Compound, Symmetry, Case, measured, Functional, Result
intermetallic Hf3Os2CuBe, I4mm, -, -, DFT (r2SCAN), mass density 14.56 g/cm3; atomisation energy per atom 6.53 eV atom⁻¹; electronic DOS g(EF) 0.41 per eV per atom
Cs3NiO2(O2)2, C2/c, -, -, r2SCAN+U, atomic volume 24 Å^3/atom
yttrium copper germanide YCuGe, P63/mmc, -, -, DFT (r2SCAN), mass density 6.47 g/cm3; formation energy with respect to competing phases 21 meV/atom; atomisation energy per atom 4.71 eV atom⁻¹; electronic DOS g(EF) 0.39 per eV per atom
antimonic oxide, P-1, -, Sb2O5 (cubic): formation enthalpy = -234.4 kcal/mol (298 K), DFT (r2SCAN), formation energy -1.3 eV atom⁻¹
TlBiFeO3Cl, P4/nmm, -, -, r2SCAN+U, mass density 7.43 g/cm3; formation energy with respect to competing phases 88 meV/atom
calcium tin phosphide CaSn2P2, P-3m1, -, -, DFT (r2SCAN), magnetization M 0.0 μB/atom
intermetallic ScMgGa, P63/mmc, -, -, DFT (r2SCAN), mass density 4.01 g/cm3; formation energy with respect to competing phases -7 meV/atom; atomisation energy per atom 3.34 eV atom⁻¹; electronic DOS g(EF) 0.17 per eV per atom
Ba2ZrN2, P-3m1, -, -, vdW-DF-cx, atomic volume 21 Å^3/atom
potassium nickel oxide K5Ni2O6, C2/m, -, -, DFT (r2SCAN), atomic volume 17 Å^3/atom
strontium cobalt ruthenium arsenide SrCo3Ru3As4, P-6m2, -, -, DFT-PBE, G 88 GPa; modulus of elasticity 225 GPa
intermetallic UGa2Al, P4/mmm, -, -, DFT (r2SCAN), G 66.1 GPa; modulus of elasticity 160 GPa
Be18Al2SiC11, P3m1, -, -, DFT (r2SCAN), magnetization M 0.0 μB/atom
Rb2CuInI6, P1, -, -, r2SCAN+rVV10, atomic volume 39 Å^3/atom
NiTa2O6, P42/mnm, -, -, "derived from a Pourbaix diagram (r2SCAN+U, with tabulated energies of ions and oxides)", "largest thermodynamic driving force for aqueous decomposition at pH 0 over the 1.23 to 1.8 V potential window, normalized per Ni atom 0.78 eV"
AgFeCl6, P2/m, -, -, r2SCAN+U+rVV10, calculated minimum direct band gap 0.67 eV
LiLaGdSbTe2, Cmcm, -, -, DFT (r2SCAN), atomic volume 30 Å^3/atom
sodium platinum sulfide Na2Pt3S4, R-3m, -, -, hybrid DFT (HSE06), formation energy -0.7 eV atom⁻¹
calcium copper zinc phosphide Ca4Cu3Zn2P5, P63/mmc, -, -, DD-r2SCANH with spin-orbit coupling, "DD-r²SCANH direct–fundamental gap difference Eg,dir − Eg 0.45 eV"
face-centered cubic elemental barium, -, -, -, DFT (r2SCAN), formation energy 0.0 eV atom⁻¹
Pt3B2, P63/mmc, no spin, -, DFT (r2SCAN), bulk modulus 249 GPa
L12 Zr3Al, -, -, volume = 21.18 Å³/atom (diffraction), DFT-PBE, atomic volume 21 Å^3/atom
cobalt titanium trioxide, R3c, -, "CoTiO3 (R-3): ordered moment = 3.08 μB (for Co, at 1.5 K, by neutron diffraction, on a powder)", r2SCAN+U, maximum on-site magnetic moment 2.57 μ_B; saturation magnetisation μ_0M_s 0.00 T; energy of the lowest non-ferromagnetic order relative to the ferromagnetic state -10 meV per magnetic atom
zirconium vanadium carbide ZrVC, P4/nmm, -, -, DFT-PBE, mass density 6.26 g/cm3; atomisation energy per atom 7.01 eV atom⁻¹; electronic DOS g(EF) 0.87 per eV per atom
barium bismuth iridium oxide Ba2BiIrO6, R-3, -, -, DFT (r2SCAN), formation energy -1.9 eV atom⁻¹
lanthanum palladium antimonide LaPdSb, F-43m, -, -, r2SCAN+rVV10, G 36 GPa; modulus of elasticity 96 GPa
thallium dysprosium telluride TlDyTe4, P4/nbm, -, -, DFT (r2SCAN), atomic volume 34 Å^3/atom
Sr7V2O6(PO4)2P2, P-3m1, -, -, r2SCAN+U, mass density 3.98 g/cm3; formation energy with respect to competing phases 58 meV/atom
sodium palladium iodide Na2PdI4, P4/m, -, -, r2SCAN+rVV10, atomic volume 36 Å^3/atom
dipotassium hexafluorostannate, Fm-3m, -, -, r2SCAN+U, mass density 3.45 g/cm3
Ge5As4, C2/m, -, -, DFT (r2SCAN), formation energy 0.0 eV atom⁻¹
intermetallic Y12Pd2Cd3, I4/mmm, -, -, DFT (r2SCAN), mass density 5.58 g/cm3; formation energy with respect to competing phases 43 meV/atom; atomisation energy per atom 3.92 eV atom⁻¹; electronic DOS g(EF) 0.73 per eV per atom
Cs2Ag2TiTe4, C222, -, -, r2SCAN+rVV10, magnetization M 0.0 μB/atom